As measured, undoped CdSe (zincblende, F-43m) has a band gap of 1.7 eV (300 K). According to HSE03, the point defect Sn_Cd in zinc-blende CdSe (1 in 16) has a computed widest gap in the density of states around E_F of 0.860 eV and a computed E_LUMO − E_HOMO of 0.860 eV.

When Cd0.5Zn0.5S0.5Se0.5 (wurtzite, P63mc) is measured, the band gap is 2.43 eV (film, 300 K, optical transmission). According to WC, Ga substituting for Zn (site 2 of 3) in CdZnSSe (Pmm2) (1 in 6) has a computed widest gap in the density of states around E_F of 0.727 eV and a computed E_LUMO − E_HOMO of 0.000 eV.

At the PBEsol level, Ga substituting for Si in MgCu2SiTe4 (I-42m) (1 in 4) shows a computed widest gap in the density of states around E_F of 0.632 eV and a computed E_LUMO − E_HOMO of 0.000 eV.

According to HSE06, Sr4OCl6 (P6_3mc) has a computed widest gap in the density of states around E_F of 6.105 eV and a computed E_LUMO − E_HOMO of 6.105 eV.

At the Hartree-Fock level, the point defect v_Ga⁰ in Zn3GaAlN4 (Cc) (36-atom cell) (remark: doubtful) shows a computed widest gap in the density of states around E_F of 7.799 eV.

Experimentally, undoped Si (phase not stated) has a band gap of 1.12 eV (indirect, intrinsic). According to GFN1-xTB (tight binding), the point defect Ga_Si (site 6 of 9) in Si (P2_1/m) (1 in 36) has a computed widest gap in the density of states around E_F of 0.346 eV and a computed E_LUMO − E_HOMO of 0.000 eV.

At the DD-r2SCANH level, the point defect v_Br⁰ in CsNiBr3 (P6_3/mmc) (30-atom cell) shows a computed widest gap in the density of states around E_F of 2.355 eV, a computed E_LUMO − E_HOMO of 1.694 eV, a total spin moment m_s of the cell of 11 μ_B and a maximum atom-resolved spin moment of 1.679 μ_B.

At the DD-RSH-CAM level, a neutral Te-on-Zn antisite (next to 1 S and 3 Te) in Zn4STe3 (Amm2) (32-atom cell) shows a computed widest gap in the density of states around E_F of 1.531 eV and a computed E_LUMO − E_HOMO of 1.531 eV.

According to revPBE0, K2NiPbN6O12 (Fm-3) has a computed widest gap in the density of states around E_F of 3.990 eV, a computed E_LUMO − E_HOMO of 3.990 eV and a maximum atom-resolved spin moment of 1.579 μ_B.

At the PBE0 level, Mo4S5Se2Te (P3m1) shows a computed widest gap in the density of states around E_F of 0.764 eV and a computed E_LUMO − E_HOMO of 0.764 eV.

In experiments on undoped Mg3V2O8 (Cmce), the optical gap is 3.85 eV (fundamental absorption boundary, optical absorption). At the HSE06 level, the point defect Pb_Mg (site 2 of 2) in Mg3V2O8 (Cmce) (1 in 6) shows a computed widest gap in the density of states around E_F of 3.248 eV and a computed E_LUMO − E_HOMO of 3.248 eV.

At the DD-PBE0 level, a neutral Cd interstitial in Cd4Se3Te (P3m1) (48-atom cell) shows a computed widest gap in the density of states around E_F of 0.464 eV and a computed E_LUMO − E_HOMO of 0.410 eV.

According to PBEsol, the point defect v_Sr⁰ (site 1 of 2) in Sr3Ti2SnO9 (P-3m1) (30-atom cell) (remark: doubtful: the moment doesn't fit the electron count, so bands are partly filled on this k-mesh) has a computed widest gap in the density of states around E_F of 2.393 eV and a computed E_LUMO − E_HOMO of 0.000 eV.

At the PBEsol level, the point defect v_N⁰ (site 1 of 7) in Ga6AlN7 (Cm) (28-atom cell) shows a computed widest gap in the density of states around E_F of 1.983 eV and a computed E_LUMO − E_HOMO of 0.000 eV.

According to optPBE-vdW, I substituting for Cl (2-fold site) in K2NaIrCl6 (I4/m) (1 in 18) has a computed widest gap in the density of states around E_F of 1.594 eV and a computed E_LUMO − E_HOMO of 1.594 eV.

According to HSE06, the point defect Se_Te⁰ (site 2 of 3) in Fe2Te3Se (Pm) (24-atom cell) has a computed widest gap in the density of states around E_F of 1.260 eV and a computed E_LUMO − E_HOMO of 1.260 eV.